Simulation summary

When the (11$\bar{2}$0) face of MgAl$_2$ intermetallic (space group P$\bar{3}$m1, No. 164) (4.4 Å thick layer) is calculated with vdW-DF-C09, the work function is 3.6 eV. We ran optB88-vdW on a 2D form of Ta$_3$S$_5$Te (space group Cm, No. 8) (layer count 2) (remark: doubtful) and found that its work function is 5.5 eV. When the (100) face of Y$_2$Pd$_2$Pb intermetallic (space group P4/mbm, No. 127) (7.7 Å thick layer) is calculated with r²SCAN, the work function is 3.2 eV. We ran PBEsol on the (0001) face of Cu$_3$Sn intermetallic (space group P6$_3$/mmc, No. 194) (6.5 Å thick layer) and found that its work function is 4.6 eV. We ran MS2 on the (100) face of VCoSi (vanadium cobalt silicide) (space group Pnma, No. 62) (5.9 Å thick layer) and found that its work function is 4.8 eV. We ran PBE+D3(BJ) on a 2D form of MoReS$_4$ (molybdenum rhenium sulfide) (space group Pmmn, No. 59) (layer count 2) and found that its work function is 4.4 eV. When a (100) film of WMoSi4 (about 8 Å thick ({001} on the underlying tetragonal axes), with Ge for the outermost Si) is calculated with LDA, the work function is 4.6 eV. When a 2D form of 3R-niobium(IV) selenide (space group R3m, No. 160) (layer count 2) is calculated with PBE+D3(BJ) (remark: doubtful: the result may have an error that comes from the set-up or the analysis), the work function is 5.6 eV. Measurements on NbSe2 (P63/mmc) find a work function of 5.9 eV. We ran PBEsol on the (010) face of Fe$_3$Co intermetallic (space group Cmmm, No. 65) (5.9 Å thick layer) and found that its work function is 5.0 eV. When the (010) face of HfTiN (hafnium titanium nitride) (space group Cmmm, No. 65) (3.7 Å thick layer) is calculated with PBEsol, the work function is 3.8 eV. When the (100) face of ruthenium oxide (space group P4$_2$/mnm, No. 136) (6.7 Å thick layer) is calculated with PBEsol, the work function is 5.7 eV. Experimentally, RuO2 (P42/mnm) has a work function of 4.95 eV (uniformly oxidised above 600 C). We ran optB88-vdW on the (110) surface of Nb2Cr2CN (space group P4mm) (6.4 Å film) and found that its work function is 4.0 eV.